Simulation summary

[PET-OMAD-S (machine-learned potential)] ZrGeO4 [I4_1/a, no. 88] (remark: without LO-TO splitting): top optical phonon = 760 cm-1; vs experiment: highest zone-centre phonon = 802 cm⁻¹ (powder, Raman spectroscopy)
[PET-MAD-S 1.6 (machine-learned potential)] Hf4CN2 [I4/mmm, no. 139] (remark: without LO-TO splitting): top optical phonon = 639 cm-1